formula	symmetry	case	functional	remark	result	observed
HfTi2MoO8	Imm2	-	WC	-	magnetization M 0.17 Bohr magnetons per atom	-
C<sub>3</sub>GeSi<sub>3</sub>Sn	Cm	+0.5% biaxial strain in the (100) plane	r²SCAN	-	cell volume per atom 13.9 Å³ per atom	-
PtS<sub>4</sub>Se<sub>2</sub>Sn<sub>2</sub>	-	two-dimensional (2D) nanosheet, +1.6% biaxial strain in its plane	PET-MAD-S 1.6 (machine-learned potential)	-	energy relative to the unstrained structure 5.824 meV per atom; average in-plane stress (tensile positive) 1.436 N/m	-
Mo<sub>3</sub>S<sub>5</sub>Se<sub>3</sub>Ta	P3m1	-	r2SCAN+D3(BJ)	doubtful	magnetization M 0.06 Bohr magnetons per atom	-
Cd<sub>4</sub>O<sub>4</sub>PY	P4/mmm	+0.8% biaxial strain in the (001) plane	PBE	-	energy relative to the unstrained structure 1.321 meV per atom; direction-averaged in-plane stress σ<sub>ip</sub> (positive for tension) 1.546 GPa	-
trigonal Mn₃HgSeSTe₂	P3m1	-	PBEsol	doubtful	electronic DOS in a window of about ±0.2 eV centered on the Fermi energy 0.312 states/eV per atom; electron spin polarization in an energy window around E<sub>F</sub> -43.76 %	-
AsCl<sub>6</sub>Cs<sub>2</sub>Cu	Fm-3m	-	SevenNet-0 (machine-learned potential)	-	cell volume per atom 27.2 Å³ per atom	-
CoFePd	I4mm	-	PBEsol	-	magnetization M 1.58 Bohr magnetons per atom	-
cesium manganese iodide (CsMnI<sub>3</sub>)	P6<sub>3</sub>/mmc	-3.6% biaxial strain in the (0001) plane	PBE	-	cell volume per atom 39.7 Å³ per atom	unstrained CsMnI3 (P63/mmc): volume 40.42 Å³/atom (diffraction)
Mn<sub>2</sub>O<sub>7</sub>Ta<sub>2</sub>	Fd-3m	-	PW91+U	not the ground state	cell volume per atom 12.7 Å³ per atom	-
SnZnSe2	R3m	-	rev-vdW-DF2	doubtful	unit-cell parameter c 24.04 Å	-
In4Sb3P	P-43m	-	PBEsol	-	H<sub>V</sub> (empirical estimate) 3.358 GPa; longitudinal wave speed c<sub>L</sub> in a polycrystal 3.735 km/s; aggregate shear-wave velocity V<sub>S</sub> 2.006 km/s; Debye characteristic temperature from elastic data 209.8 K	-